Calculated properties

Compound; Space group; System; Method; Remark; Highest Γ-point phonon frequency [cm^-1]; experimental value
Co2RuAl; #225; -; PET-OMat-S (machine-learned potential); without LO-TO splitting; 306; -
ordered Ge0.75Si0.25; #12; (001) biaxial strain, ε = -2%; GFN1-xTB (tight binding); without LO-TO splitting; 451; -
Mg4CGe; #123; -; DFT (PBEsol); without LO-TO splitting; 380; -
rock-salt caesium chloride; #225; -; DFT (PBEsol); without LO-TO splitting; 98; CsCl (Pm-3m): highest zone-centre phonon = 101 cm⁻¹ (film, far-infrared transmission)
LiRuN; #186; -; DFT (PBEsol); without LO-TO splitting; 653; -
ScY2Al2N5; #12; -; PET-OMat-S (machine-learned potential); without LO-TO splitting; 620; -
ordered In0.5Al0.5Sb; #115; uniaxial [100] strain of -0.5%; DFT (PBEsol); without LO-TO splitting; 309; -
RhAl3; #123; -; DFT (r2SCAN); without LO-TO splitting; 322; -
NaO4I; #88; uniaxial [110] strain of -1.2%; CHGNet 0.3.0 (machine-learned potential); without LO-TO splitting; 761; unstrained NaO4I (I41/a): highest zone-centre phonon = 847.3 cm⁻¹ (powder, 293 K, Raman)
IrCu2; #164; (0001) biaxial strain, ε = -3%; CHGNet 0.3.0 (machine-learned potential); without LO-TO splitting; 207; -
CdCl2-type NiCl2; R-3m; -4.5% biaxial strain in the (0001) plane, other dimensions held; PBE+D3(BJ); without LO-TO splitting; 277; -
GaP (gallium monophosphide); -; -; PET-OMat-S (machine-learned potential); without LO-TO splitting; 346; highest zone-centre phonon = 367.3 cm⁻¹ (zinc blende, 300 K, Raman scattering)
NbPBr; P-6m2; -; vdW-DF-cx; without LO-TO splitting; 300; -
B1 columbium carbide; -; -; DFT-LDA; without LO-TO splitting; 549; zone-centre TO phonon = 17 THz (zone-centre optical mode, TO and LO not distinguished)
Cd2ZnTe3; #119; uniaxial [001] strain of -3%; DFT (r2SCAN); without LO-TO splitting; 170; -
BaClI; #216; -; PBE+D3; without LO-TO splitting; 109; -